Relaxed structures from a DFT study of interstitial Mn in InN (P63mc)

They can include metastable forms and reference structures, such as a clean host or a free molecule. Learned potentials proposed many of the starting structures, and made any amorphous part.

A periodic cell (In36MnN36, charge +3, atomic moments summing to 3.7 μB), relaxed in r2SCAN with forces of up to 0.17 eV/Å left:
73
Lattice="10.6423 0 0 5.3212 9.2165 0 0 0 11.4437" pbc="T T T"
Mn 0.035 0.028 1.567
N 10.634 1.889 2.099
N 3.577 2.061 2.128
N 7.059 2.066 2.124
N 5.324 5.069 2.122
N 8.859 5.112 2.136
N 12.43 5.111 2.139
N 10.646 8.202 2.138
N 6.94 8.265 2.099
N 14.402 8.307 2.107
In 10.634 4.099 2.819
In 8.87 7.153 2.817
In 12.397 7.151 2.828
In 5.32 1.032 2.855
In 3.557 4.086 2.854
In 7.091 4.089 2.854
In 1.956 1.124 3.042
In 8.679 1.124 3.035
In 5.32 6.947 3.032
N 5.326 1.037 5.009
N 3.562 4.091 5.009
N 7.096 4.094 5.01
N 10.652 4.084 4.969
N 8.861 7.184 4.965
N 12.447 7.185 4.966
N 1.789 1.033 5.124
N 8.863 1.038 5.12
N 5.331 7.151 5.118
In 8.873 5.124 5.667
In 12.43 5.122 5.669
In 10.651 8.203 5.67
In 3.589 2.071 5.772
In 7.063 2.074 5.769
In 10.648 2.079 5.762
In 5.329 5.076 5.767
In 7.121 8.182 5.761
In 14.188 8.189 5.761
N 8.862 5.116 7.83
N 12.424 5.119 7.832
N 10.647 8.196 7.833
N 3.55 2.046 7.917
N 7.081 2.051 7.912
N 10.64 2.06 7.919
N 5.32 5.097 7.91
N 7.105 8.181 7.917
N 14.183 8.185 7.915
In 1.776 1.022 8.545
In 8.854 1.028 8.538
In 10.642 4.134 8.517
In 5.321 7.146 8.533
In 8.902 7.148 8.519
In 12.392 7.152 8.528
In 5.318 1.01 8.575
In 3.535 4.096 8.573
In 7.106 4.099 8.572
N 5.322 1.024 10.74
N 8.878 1.027 10.733
N 3.549 4.091 10.739
N 7.106 4.096 10.736
N 10.651 4.168 10.699
N 8.932 7.139 10.702
N 5.331 7.16 10.725
N 12.389 7.15 10.714
N 1.759 1.012 10.75
In 10.639 2.15 11.224
In 7.175 8.134 11.226
In 14.143 8.158 11.237
In 3.549 2.046 11.401
In 7.093 2.052 11.398
In 5.327 5.105 11.396
In 8.861 5.115 11.412
In 12.44 5.119 11.41
In 10.654 8.21 11.409

A periodic cell (In36MnN36, charge +1), relaxed in r2SCAN with forces of up to 0.26 eV/Å left:
73
Lattice="10.6423 0 0 5.3212 9.2165 0 0 0 11.4437" pbc="T T T"
Mn 5.39 9.147 1.831
N 6.951 8.27 2.025
N 10.639 1.821 2.068
N 3.58 2.06 2.127
N 7.062 2.07 2.126
N 5.324 5.085 2.123
N 8.871 5.107 2.134
N 12.419 5.108 2.136
N 10.653 8.19 2.138
N 14.355 8.329 2.116
In 5.324 1.018 2.841
In 3.553 4.092 2.837
In 7.098 4.098 2.84
In 10.638 4.079 2.82
In 8.88 7.151 2.825
In 12.425 7.162 2.812
In 8.694 1.141 3.044
In 1.934 1.165 3.05
In 5.305 6.943 3.072
N 5.333 1.025 4.998
N 3.556 4.096 4.994
N 7.104 4.097 5
N 10.649 4.091 4.974
N 8.873 7.175 4.978
N 12.435 7.174 4.963
N 1.802 1.041 5.133
N 8.852 1.044 5.131
N 5.328 7.138 5.151
In 10.647 2.082 5.747
In 8.876 5.123 5.689
In 12.427 5.123 5.684
In 7.13 8.182 5.747
In 10.655 8.196 5.688
In 14.172 8.188 5.74
In 3.608 2.077 5.757
In 7.056 2.08 5.764
In 5.33 5.057 5.762
N 12.421 5.12 7.849
N 3.577 2.061 7.889
N 7.074 2.059 7.898
N 10.64 2.064 7.888
N 5.323 5.082 7.892
N 8.868 5.117 7.854
N 7.103 8.188 7.895
N 10.647 8.192 7.854
N 14.174 8.186 7.883
In 1.79 1.044 8.501
In 8.854 1.03 8.511
In 10.644 4.117 8.549
In 5.311 7.139 8.495
In 8.888 7.156 8.544
In 5.323 1.011 8.582
In 3.538 4.098 8.582
In 7.106 4.097 8.584
In 12.401 7.156 8.555
N 5.309 7.13 10.644
N 5.327 1.024 10.745
N 8.851 1.041 10.666
N 1.805 1.065 10.652
N 3.55 4.101 10.744
N 7.101 4.098 10.745
N 10.645 4.113 10.724
N 8.87 7.172 10.729
N 12.413 7.169 10.734
In 7.075 8.213 11.205
In 10.644 2.048 11.283
In 14.203 8.204 11.284
In 7.105 2.049 11.394
In 3.554 2.052 11.392
In 5.326 5.126 11.39
In 8.868 5.123 11.406
In 12.425 5.122 11.403
In 10.644 8.201 11.405

A periodic cell (In36MnN36, charge +1, atomic moments summing to 3.9 μB), relaxed in r2SCAN with forces of up to 0.22 eV/Å left:
73
Lattice="10.6423 0 0 5.3212 9.2165 0 0 0 11.4437" pbc="T T T"
Mn 10.631 0.003 1.514
N 10.649 1.943 2.127
N 3.587 2.068 2.131
N 7.061 2.07 2.131
N 5.326 5.076 2.13
N 8.868 5.115 2.147
N 12.423 5.113 2.145
N 7.01 8.244 2.127
N 10.644 8.197 2.145
N 14.272 8.236 2.131
In 5.323 1.024 2.849
In 3.552 4.094 2.85
In 10.644 4.084 2.821
In 8.862 7.169 2.82
In 12.419 7.166 2.822
In 7.096 4.094 2.852
In 1.935 1.11 2.999
In 8.709 1.112 3.005
In 5.323 6.985 3
N 5.33 1.031 5.008
N 3.562 4.093 5.009
N 7.097 4.093 5.012
N 10.65 4.08 4.979
N 8.864 7.176 4.978
N 12.435 7.175 4.98
N 1.796 1.031 5.104
N 8.861 1.032 5.108
N 5.329 7.152 5.105
In 10.651 2.066 5.745
In 8.877 5.12 5.669
In 12.426 5.119 5.67
In 7.119 8.183 5.745
In 10.65 8.195 5.669
In 14.183 8.183 5.745
In 3.588 2.067 5.754
In 7.071 2.069 5.758
In 5.33 5.085 5.758
N 8.866 5.115 7.834
N 12.424 5.114 7.835
N 10.644 8.198 7.835
N 3.561 2.053 7.903
N 7.089 2.052 7.908
N 10.645 2.054 7.905
N 5.325 5.108 7.907
N 7.105 8.186 7.903
N 14.183 8.185 7.905
In 1.786 1.026 8.544
In 8.864 1.025 8.547
In 10.643 4.123 8.521
In 5.323 7.158 8.547
In 8.895 7.151 8.522
In 12.391 7.15 8.521
In 5.323 1.012 8.573
In 3.541 4.099 8.573
In 7.107 4.1 8.575
N 1.78 1.027 10.729
N 5.329 1.024 10.739
N 8.882 1.022 10.735
N 3.552 4.102 10.739
N 7.103 4.1 10.74
N 10.646 4.16 10.696
N 8.924 7.14 10.697
N 12.366 7.139 10.695
N 5.326 7.181 10.736
In 10.654 2.148 11.272
In 14.106 8.144 11.274
In 7.186 8.152 11.278
In 3.56 2.055 11.407
In 7.101 2.053 11.408
In 5.329 5.124 11.407
In 8.865 5.119 11.424
In 12.431 5.116 11.422
In 10.646 8.206 11.422

A periodic cell (In36MnN36, charge +5), relaxed in r2SCAN with forces of up to 0.43 eV/Å left:
73
Lattice="10.6423 0 0 5.3212 9.2165 0 0 0 11.4437" pbc="T T T"
Mn 15.952 9.205 1.8
N 10.636 1.704 2.083
N 3.586 2.066 2.092
N 7.055 2.074 2.093
N 5.329 5.068 2.089
N 8.861 5.108 2.127
N 12.442 5.107 2.126
N 10.651 8.215 2.123
N 6.787 8.367 2.109
N 14.482 8.353 2.109
In 5.322 1.037 2.846
In 3.563 4.086 2.842
In 7.093 4.093 2.845
In 10.649 4.183 2.853
In 8.966 7.116 2.854
In 12.345 7.123 2.85
In 2.031 1.185 3.106
In 8.609 1.199 3.113
In 5.329 6.844 3.118
N 5.327 1.033 4.992
N 3.559 4.096 4.99
N 7.096 4.099 4.994
N 10.649 4.082 4.974
N 8.858 7.183 4.97
N 12.439 7.184 4.969
N 1.792 1.04 5.146
N 8.857 1.042 5.152
N 5.328 7.149 5.155
In 8.862 5.118 5.69
In 12.438 5.119 5.687
In 10.651 8.214 5.69
In 3.612 2.087 5.779
In 7.039 2.09 5.781
In 10.648 2.085 5.784
In 5.327 5.05 5.785
In 7.128 8.184 5.774
In 14.171 8.184 5.776
N 8.869 5.118 7.848
N 12.417 5.117 7.846
N 10.642 8.192 7.848
N 3.569 2.058 7.902
N 7.067 2.06 7.905
N 10.642 2.062 7.925
N 5.322 5.083 7.907
N 7.11 8.179 7.914
N 14.175 8.181 7.916
In 1.797 1.032 8.494
In 8.841 1.035 8.492
In 10.642 4.128 8.541
In 5.321 7.134 8.487
In 8.896 7.149 8.539
In 12.389 7.149 8.537
In 5.318 1.011 8.574
In 3.534 4.098 8.575
In 7.107 4.099 8.575
N 1.805 1.034 10.678
N 5.33 1.023 10.733
N 8.85 1.037 10.673
N 3.554 4.095 10.735
N 7.111 4.097 10.735
N 10.653 4.121 10.746
N 5.331 7.136 10.667
N 8.898 7.16 10.746
N 12.406 7.156 10.742
In 10.649 2.055 11.135
In 7.106 8.185 11.137
In 14.196 8.187 11.126
In 3.563 2.051 11.363
In 7.096 2.054 11.364
In 5.332 5.109 11.359
In 8.863 5.112 11.397
In 12.444 5.111 11.396
In 10.654 8.216 11.393

A periodic cell (In36MnN36, charge +5, atomic moments summing to 3.6 μB), relaxed in r2SCAN with forces of up to 0.16 eV/Å left:
73
Lattice="10.6423 0 0 5.3212 9.2165 0 0 0 11.4437" pbc="T T T"
Mn 5.315 9.199 1.635
N 10.643 1.764 2.075
N 3.583 2.063 2.116
N 7.064 2.068 2.116
N 5.328 5.073 2.114
N 8.858 5.11 2.135
N 12.438 5.106 2.131
N 10.648 8.211 2.13
N 6.857 8.325 2.085
N 14.419 8.319 2.089
In 10.646 4.145 2.835
In 8.92 7.141 2.834
In 12.377 7.141 2.835
In 5.323 1.038 2.851
In 3.565 4.084 2.851
In 7.089 4.088 2.855
In 1.982 1.147 3.063
In 8.658 1.15 3.068
In 5.325 6.91 3.072
N 5.329 1.038 5.004
N 3.565 4.097 5.005
N 7.094 4.096 5.011
N 10.648 4.08 4.969
N 8.853 7.185 4.966
N 12.441 7.184 4.967
N 1.793 1.039 5.133
N 8.862 1.038 5.137
N 5.327 7.154 5.138
In 8.867 5.122 5.671
In 12.434 5.121 5.669
In 10.65 8.21 5.67
In 3.599 2.079 5.767
In 7.058 2.079 5.772
In 10.649 2.078 5.766
In 5.329 5.072 5.775
In 7.12 8.189 5.762
In 14.177 8.187 5.765
N 8.867 5.117 7.834
N 12.419 5.115 7.832
N 10.64 8.194 7.832
N 3.563 2.056 7.908
N 7.082 2.056 7.913
N 10.642 2.061 7.918
N 5.323 5.102 7.915
N 7.107 8.184 7.914
N 14.177 8.182 7.918
In 1.785 1.027 8.524
In 8.852 1.026 8.528
In 10.64 4.124 8.535
In 8.893 7.148 8.533
In 12.381 7.146 8.529
In 5.319 7.15 8.527
In 5.317 1.007 8.578
In 3.533 4.097 8.579
In 7.102 4.097 8.582
N 1.787 1.026 10.712
N 5.331 1.023 10.734
N 8.876 1.025 10.718
N 3.555 4.097 10.734
N 7.105 4.097 10.736
N 10.65 4.144 10.717
N 8.918 7.143 10.715
N 12.38 7.143 10.71
N 5.33 7.169 10.718
In 10.655 2.111 11.2
In 7.162 8.165 11.199
In 14.139 8.16 11.191
In 3.565 2.055 11.392
In 7.102 2.054 11.394
In 5.332 5.118 11.392
In 8.864 5.114 11.411
In 12.442 5.115 11.405
In 10.653 8.213 11.403

A periodic cell (In36MnN36, charge +2, atomic moments summing to 4.6 μB), relaxed in r2SCAN with forces of up to 0.14 eV/Å left:
73
Lattice="10.6423 0 0 5.3212 9.2165 0 0 0 11.4437" pbc="T T T"
Mn 15.952 9.214 1.452
N 10.646 1.942 2.121
N 3.581 2.064 2.136
N 7.063 2.066 2.135
N 5.325 5.077 2.134
N 8.865 5.115 2.149
N 12.423 5.113 2.148
N 7.006 8.245 2.12
N 10.642 8.196 2.148
N 14.272 8.235 2.124
In 10.643 4.085 2.825
In 8.86 7.17 2.823
In 12.419 7.167 2.827
In 5.322 1.026 2.853
In 3.553 4.091 2.853
In 7.094 4.092 2.855
In 1.92 1.105 2.993
In 8.719 1.106 2.996
In 5.322 6.995 2.994
N 5.33 1.035 5.012
N 3.563 4.095 5.013
N 7.096 4.094 5.014
N 10.65 4.083 4.983
N 8.862 7.179 4.981
N 12.436 7.179 4.984
N 1.793 1.034 5.1
N 8.864 1.034 5.101
N 5.329 7.155 5.1
In 10.65 2.068 5.747
In 8.875 5.123 5.669
In 12.426 5.121 5.669
In 7.116 8.187 5.745
In 10.648 8.199 5.669
In 14.185 8.187 5.747
In 3.585 2.068 5.755
In 7.074 2.068 5.758
In 5.33 5.089 5.757
N 8.864 5.114 7.835
N 12.425 5.112 7.835
N 10.642 8.199 7.835
N 7.091 2.049 7.91
N 3.557 2.05 7.906
N 10.644 2.054 7.909
N 5.323 5.108 7.909
N 7.103 8.185 7.907
N 14.184 8.184 7.91
In 1.783 1.026 8.548
In 10.643 4.125 8.517
In 12.388 7.15 8.514
In 8.896 7.15 8.518
In 5.323 1.012 8.573
In 8.865 1.024 8.553
In 3.54 4.099 8.573
In 7.106 4.099 8.572
In 5.323 7.157 8.551
N 1.776 1.023 10.74
N 5.332 1.023 10.741
N 8.893 1.017 10.749
N 3.554 4.101 10.74
N 7.107 4.098 10.738
N 10.648 4.168 10.694
N 8.934 7.136 10.694
N 12.363 7.135 10.691
N 5.33 7.184 10.746
In 10.657 2.164 11.268
In 7.2 8.144 11.269
In 14.097 8.134 11.265
In 3.561 2.054 11.413
In 7.103 2.052 11.413
In 5.332 5.119 11.412
In 8.865 5.117 11.427
In 12.434 5.116 11.425
In 10.649 8.207 11.425

A periodic cell (In36MnN36, charge +4, atomic moments summing to 2.8 μB), relaxed in r2SCAN with forces of up to 0.15 eV/Å left:
73
Lattice="10.6423 0 0 5.3212 9.2165 0 0 0 11.4437" pbc="T T T"
Mn 5.316 9.197 1.615
N 10.643 1.76 2.073
N 3.58 2.062 2.117
N 7.065 2.068 2.116
N 5.328 5.075 2.114
N 8.859 5.111 2.133
N 12.438 5.106 2.13
N 10.648 8.211 2.129
N 6.857 8.324 2.084
N 14.418 8.318 2.088
In 10.645 4.145 2.838
In 8.92 7.14 2.837
In 12.377 7.14 2.836
In 5.323 1.039 2.853
In 3.565 4.085 2.854
In 7.089 4.089 2.857
In 1.979 1.142 3.064
In 8.661 1.146 3.067
In 5.324 6.913 3.072
N 5.328 1.038 5.003
N 3.563 4.096 5.004
N 7.093 4.097 5.008
N 10.648 4.079 4.968
N 8.852 7.186 4.966
N 12.441 7.185 4.965
N 1.791 1.037 5.133
N 8.86 1.038 5.135
N 5.326 7.154 5.137
In 8.865 5.121 5.677
In 12.435 5.12 5.675
In 10.649 8.212 5.676
In 3.598 2.078 5.774
In 7.056 2.08 5.778
In 10.648 2.077 5.774
In 5.328 5.071 5.781
In 7.12 8.188 5.772
In 14.177 8.188 5.772
N 8.867 5.117 7.836
N 12.421 5.114 7.834
N 10.641 8.196 7.835
N 3.562 2.054 7.911
N 7.08 2.056 7.915
N 10.642 2.061 7.924
N 5.322 5.101 7.919
N 7.106 8.183 7.921
N 14.178 8.183 7.923
In 1.79 1.031 8.522
In 8.853 1.031 8.526
In 10.643 4.13 8.528
In 5.322 7.149 8.526
In 8.9 7.149 8.526
In 12.384 7.148 8.522
In 5.321 1.013 8.574
In 3.537 4.099 8.574
In 7.107 4.101 8.575
N 1.786 1.024 10.719
N 5.331 1.025 10.738
N 8.877 1.025 10.724
N 3.557 4.097 10.737
N 7.107 4.099 10.738
N 10.651 4.147 10.718
N 8.921 7.141 10.716
N 12.379 7.142 10.711
N 5.33 7.17 10.726
In 10.654 2.113 11.19
In 7.163 8.161 11.19
In 14.136 8.158 11.185
In 3.562 2.053 11.387
In 7.098 2.055 11.387
In 5.331 5.114 11.386
In 8.863 5.111 11.404
In 12.442 5.111 11.399
In 10.651 8.214 11.397

A periodic cell (In36MnN36, charge +3, atomic moments summing to 3.7 μB), relaxed in r2SCAN with forces of up to 0.30 eV/Å left:
73
Lattice="10.6423 0 0 5.3212 9.2165 0 0 0 11.4437" pbc="T T T"
In 10.65 2.024 0.013
In 8.887 5.15 0.008
In 7.07 8.233 0.015
In 10.647 8.239 0.048
In 12.444 5.128 0.052
In 14.207 8.219 0.08
N 3.523 2.046 2.082
N 7.103 2.071 2.1
N 5.334 5.136 2.097
N 10.619 2.01 2.163
N 8.865 5.135 2.164
N 12.416 5.108 2.23
N 7.044 8.209 2.166
N 10.623 8.218 2.221
N 14.121 8.167 2.244
In 1.77 1.035 2.838
In 5.318 1.094 2.763
In 3.601 4.076 2.76
In 7.083 4.103 2.8
In 10.613 4.054 2.784
In 5.289 7.165 2.85
In 8.814 7.189 2.797
In 8.836 1.019 2.852
In 12.349 7.146 2.911
N 5.332 1.171 4.937
N 3.669 4.054 4.938
N 1.771 1.036 5.009
N 8.829 0.976 5.019
N 10.626 4.04 4.966
N 7.091 4.11 4.985
N 5.248 7.182 5.017
N 8.81 7.204 4.978
N 12.206 7.059 5.286
In 12.511 4.898 5.453
In 8.845 5.12 5.528
In 10.493 8.414 5.484
In 10.608 2 5.683
In 3.53 2.052 5.69
In 7.125 2.082 5.691
In 5.353 5.154 5.691
In 7.027 8.206 5.684
In 14.105 8.159 5.732
Mn 10.894 6.292 7.03
N 10.661 2.044 7.85
N 12.339 5.21 7.784
N 9.206 5.325 7.752
N 10.674 8.115 7.785
N 3.566 2.071 7.855
N 7.145 2.089 7.859
N 5.371 5.165 7.859
N 7.094 8.226 7.851
N 14.239 8.234 7.881
In 5.354 1.071 8.546
In 3.591 4.122 8.534
In 7.149 4.14 8.523
In 1.785 1.042 8.56
In 8.904 1.047 8.589
In 5.348 7.21 8.59
In 10.697 3.977 8.695
In 8.79 7.294 8.689
In 12.603 7.297 8.778
N 1.777 1.04 10.713
N 5.343 1.034 10.699
N 8.881 1.018 10.745
N 3.549 4.139 10.688
N 7.147 4.143 10.665
N 5.31 7.207 10.745
N 10.668 4.099 10.81
N 8.873 7.213 10.804
N 12.419 7.186 10.851
In 3.549 2.069 11.362
In 7.124 2.086 11.379
In 5.352 5.152 11.376

A periodic cell (In36MnN36, charge +4, atomic moments summing to 2.8 μB), relaxed in r2SCAN with forces of up to 0.27 eV/Å left:
73
Lattice="10.6423 0 0 5.3212 9.2165 0 0 0 11.4437" pbc="T T T"
In 3.586 2.029 0.028
In 12.447 5.099 0.031
In 8.77 5.108 0.074
In 7.071 8.042 0.062
N 7.046 2.033 2.11
N 10.617 8.138 2.126
N 14.188 8.071 2.101
N 3.581 2.023 2.203
N 5.322 5.07 2.153
N 8.824 5.089 2.233
N 12.441 5.09 2.201
N 7.086 8.084 2.223
In 8.7 0.866 2.635
N 10.621 1.971 2.568
In 1.885 0.901 2.693
In 10.637 4.169 2.741
In 5.341 0.948 2.82
In 12.389 7.15 2.818
In 7.063 4.049 2.886
In 3.571 4.072 2.855
In 5.3 7.091 2.879
In 8.877 7.123 2.915
Mn 10.52 1.906 4.467
N 8.991 1.04 4.908
N 5.411 0.964 4.994
N 1.54 1.128 5.044
N 3.554 4.076 5.023
N 7.116 4.069 5.045
N 5.33 7.137 5.038
N 12.429 7.227 4.988
N 10.663 3.831 5.068
N 8.858 7.133 5.076
In 3.704 2.026 5.598
In 12.471 5.221 5.601
In 7.166 2.048 5.717
In 5.346 5.096 5.734
In 7.068 8.18 5.738
In 10.63 8.153 5.734
In 14.238 8.182 5.706
In 8.898 5.053 5.752
In 11.708 2.65 6.722
N 3.328 2.001 7.774
N 12.299 4.907 7.791
N 7.058 1.985 7.866
N 5.266 5.048 7.885
N 8.82 5.059 7.912
N 7.049 8.125 7.898
N 10.592 8.128 7.883
N 14.147 8.135 7.859
N 10.679 2.031 8.422
In 5.26 0.968 8.519
In 12.367 7.088 8.523
In 8.816 0.954 8.586
In 3.51 4.042 8.583
In 7.039 4.04 8.583
In 5.274 7.092 8.573
In 8.821 7.104 8.577
In 1.812 0.793 8.861
In 10.494 4.191 8.874
N 5.275 0.973 10.681
N 3.518 4.04 10.736
N 7.07 4.054 10.739
N 5.307 7.103 10.729
N 8.842 7.107 10.743
N 12.379 7.09 10.684
N 8.816 0.949 10.796
N 1.787 0.929 11.002
N 10.603 4.083 11.011
In 10.604 1.977 11.27
In 7.031 2.015 11.378
In 5.297 5.064 11.428
In 10.615 8.138 11.391
In 14.163 8.085 11.373

A periodic cell (In70MnN70, charge +3, atomic moments summing to 3.7 μB), relaxed in r2SCAN with forces of up to 0.26 eV/Å left:
141
Lattice="10.6423 6.1444 -5.7219 3.5474 12.2887 5.7219 12.4161 -3.0722 5.7219" pbc="T T T"
Mn 10.674 6.166 -4.146
N 9.057 5.233 -3.6
N 12.275 5.19 -3.61
N 10.627 8.033 -3.606
In 7.123 4.117 -2.893
In 10.651 3.871 -2.694
In 8.668 7.292 -2.69
In 12.619 7.285 -2.69
N 1.77 1.02 -0.685
N 7.136 4.12 -0.741
N 14.17 4.119 -0.73
N 17.727 4.107 -0.701
N 15.969 7.181 -0.698
N 10.654 10.211 -0.729
N 14.204 10.237 -0.698
N 12.422 13.297 -0.702
N 10.651 4.082 -0.606
N 8.86 7.183 -0.605
N 12.443 7.183 -0.604
In 3.568 2.059 -0.025
In 7.113 2.066 -0.021
In 14.193 2.065 -0.018
In 5.345 5.127 -0.02
In 15.954 5.137 -0.013
In 19.493 5.131 -0.018
In 17.742 8.199 0.011
In 12.426 11.248 -0.014
In 8.884 11.259 -0.018
In 15.973 11.264 0.011
In 14.191 14.315 -0.019
In 10.642 2.005 0.051
In 8.87 5.121 0.051
In 12.433 5.12 0.053
In 7.056 8.214 0.052
In 10.651 8.207 0.053
In 14.243 8.222 0.068
N 3.616 2.087 2.145
N 7.123 2.067 2.146
N 17.787 2.07 2.149
N 5.351 5.134 2.147
N 10.688 14.374 2.148
N 5.288 -1.003 2.159
N 10.647 2.052 2.198
N 14.225 2.073 2.15
N 1.774 5.078 2.16
N 8.872 5.123 2.194
N 12.412 5.126 2.199
N 15.941 5.14 2.154
N 19.445 5.164 2.152
N 7.1 8.196 2.199
N 10.645 8.189 2.198
N 14.195 8.197 2.214
N 17.722 8.204 2.176
N 21.287 8.165 2.164
N 12.422 11.24 2.154
N 15.965 11.249 2.176
N 8.909 11.286 2.15
N 19.508 11.264 2.179
N 14.197 14.265 2.151
N 17.715 14.354 2.164
In 15.991 1.037 2.841
In 12.446 1.064 2.824
In 23.052 7.164 2.84
In 7.145 10.248 2.824
In 8.895 13.334 2.84
In 17.733 16.384 2.838
In 5.379 1.04 2.861
In 8.873 1.028 2.87
In 3.59 4.137 2.862
In 7.102 4.1 2.878
In 10.641 4.101 2.881
In 14.19 4.108 2.872
In 17.684 4.112 2.858
In 5.327 7.17 2.87
In 8.872 7.166 2.881
In 12.421 7.172 2.89
In 15.967 7.173 2.89
In 19.483 7.211 2.873
In 10.654 10.238 2.872
In 14.195 10.243 2.889
In 17.738 10.242 2.874
In 21.282 10.233 2.852
In 12.406 13.265 2.857
In 15.987 13.271 2.873
In 19.503 13.315 2.853
N 10.644 -2.041 5.021
N 8.871 1.027 5.035
N 15.987 1.027 5.011
N 12.432 1.105 5.005
N 7.098 4.096 5.039
N 10.642 4.106 5.042
N 14.2 4.106 5.035
N 17.741 4.101 5.021
N 5.327 7.166 5.035
N 8.878 7.162 5.042
N 19.518 7.167 5.04
N 3.556 10.235 5.017
N 7.175 10.213 5.004
N 10.658 10.243 5.035
N 17.745 10.245 5.046
N 21.287 10.23 5.021
N 8.885 13.33 5.01
N 12.423 13.314 5.021
N 15.966 13.319 5.04
N 19.504 13.319 5.022
N 23.012 13.285 5.002
N 12.421 7.17 5.055
N 15.976 7.172 5.059
N 14.2 10.249 5.058
In 12.411 -0.915 5.527
In 5.414 11.204 5.527
In 24.767 14.297 5.524
In 10.627 2.071 5.716
In 14.232 2.071 5.712
In 8.869 5.12 5.731
In 12.419 5.119 5.721
In 15.967 5.122 5.727
In 7.108 8.168 5.715
In 10.642 8.196 5.721
In 14.193 8.195 5.728
In 17.747 8.202 5.732
In 23.06 11.237 5.697
In 8.91 11.29 5.712
In 12.42 11.268 5.727
In 15.976 11.269 5.732
In 19.521 11.271 5.708
In 21.262 14.352 5.698
N 12.415 5.1 7.889
N 15.961 5.099 7.897
N 10.624 8.202 7.889
N 14.183 8.189 7.913
N 17.756 8.191 7.917
N 12.398 11.273 7.897
N 15.971 11.282 7.917
N 19.533 11.277 7.884
In 12.387 7.152 8.534
In 15.967 7.152 8.536
In 14.178 10.252 8.538
In 17.757 10.253 8.545
In 14.182 4.078 8.573
In 10.624 10.244 8.573

A periodic cell (In70MnN70, charge +3, atomic moments summing to 3.7 μB), relaxed in r2SCAN with forces of up to 0.12 eV/Å left:
141
Lattice="10.6423 6.1444 -5.7219 3.5474 12.2887 5.7219 12.4161 -3.0722 5.7219" pbc="T T T"
Mn 10.692 6.19 -4.185
N 9.111 5.249 -3.619
N 12.264 5.195 -3.613
N 10.644 8.061 -3.625
In 7.103 4.087 -2.878
In 10.647 3.873 -2.699
In 8.696 7.279 -2.702
In 12.617 7.287 -2.686
N 1.76 1.019 -0.678
N 7.138 4.118 -0.732
N 14.167 4.118 -0.728
N 17.727 4.105 -0.701
N 15.966 7.179 -0.693
N 10.648 10.215 -0.729
N 14.199 10.241 -0.694
N 12.415 13.301 -0.701
N 10.651 4.081 -0.609
N 8.866 7.181 -0.61
N 12.439 7.183 -0.599
In 10.639 2.007 0.05
In 3.559 2.059 -0.019
In 7.108 2.06 -0.012
In 14.192 2.062 -0.019
In 5.343 5.126 -0.014
In 15.954 5.133 -0.013
In 19.499 5.128 -0.02
In 7.063 8.209 0.049
In 17.741 8.199 0.01
In 8.882 11.258 -0.018
In 12.42 11.25 -0.012
In 15.97 11.263 0.011
In 14.187 14.318 -0.017
In 8.877 5.123 0.053
In 12.431 5.118 0.057
In 10.649 8.21 0.056
In 14.238 8.222 0.068
N 14.232 2.072 2.149
N 17.796 2.068 2.149
N 5.35 5.13 2.15
N 5.281 -1.002 2.164
N 3.61 2.091 2.15
N 7.115 2.068 2.153
N 10.643 2.057 2.195
N 1.78 5.093 2.16
N 8.876 5.124 2.196
N 12.421 5.125 2.203
N 15.954 5.133 2.154
N 19.465 5.154 2.15
N 7.102 8.188 2.195
N 10.647 8.191 2.203
N 14.199 8.194 2.216
N 17.727 8.198 2.175
N 21.286 8.173 2.164
N 12.418 11.237 2.156
N 15.965 11.243 2.176
N 8.902 11.282 2.152
N 19.505 11.263 2.182
N 14.189 14.262 2.153
N 17.711 14.348 2.165
N 10.681 14.36 2.151
In 15.992 1.035 2.844
In 12.445 1.073 2.816
In 23.059 7.172 2.834
In 7.144 10.238 2.821
In 8.885 13.322 2.848
In 17.726 16.381 2.84
In 5.371 1.041 2.866
In 8.87 1.033 2.871
In 3.586 4.14 2.865
In 7.104 4.102 2.88
In 10.645 4.104 2.882
In 14.199 4.107 2.873
In 17.702 4.109 2.857
In 5.329 7.166 2.871
In 8.876 7.166 2.883
In 12.423 7.172 2.891
In 15.97 7.168 2.887
In 19.491 7.203 2.871
In 10.65 10.238 2.875
In 14.191 10.24 2.889
In 17.737 10.237 2.877
In 21.281 10.236 2.855
In 12.403 13.259 2.859
In 15.979 13.267 2.872
In 19.502 13.314 2.855
N 10.645 -2.042 5.015
N 8.87 1.028 5.035
N 15.984 1.029 5.014
N 12.43 1.125 4.993
N 7.096 4.098 5.04
N 10.641 4.114 5.043
N 14.204 4.113 5.034
N 17.747 4.098 5.02
N 5.323 7.167 5.035
N 8.878 7.163 5.045
N 19.516 7.165 5.039
N 3.552 10.234 5.016
N 7.176 10.207 5.002
N 10.656 10.246 5.038
N 17.741 10.242 5.049
N 21.28 10.231 5.024
N 8.877 13.328 5.018
N 12.419 13.316 5.023
N 15.963 13.316 5.04
N 19.502 13.317 5.023
N 23.009 13.283 4.998
N 12.423 7.174 5.055
N 15.977 7.172 5.056
N 14.198 10.249 5.058
In 12.406 -0.898 5.506
In 5.412 11.197 5.517
In 24.767 14.296 5.526
In 10.626 2.078 5.716
In 14.231 2.078 5.715
In 8.868 5.121 5.735
In 12.423 5.12 5.718
In 15.975 5.122 5.726
In 7.107 8.164 5.717
In 10.644 8.197 5.718
In 14.197 8.194 5.725
In 17.748 8.199 5.732
In 23.055 11.236 5.699
In 8.907 11.286 5.717
In 12.42 11.269 5.727
In 15.975 11.267 5.732
In 19.517 11.269 5.712
In 21.263 14.348 5.697
N 12.414 5.103 7.886
N 15.967 5.1 7.894
N 10.622 8.204 7.888
N 14.183 8.19 7.912
N 17.757 8.19 7.918
N 12.395 11.278 7.896
N 15.971 11.286 7.92
N 19.531 11.277 7.89
In 12.386 7.153 8.53
In 15.966 7.151 8.536
In 14.175 10.252 8.535
In 17.756 10.251 8.548
In 14.185 4.087 8.575
In 10.623 10.245 8.575
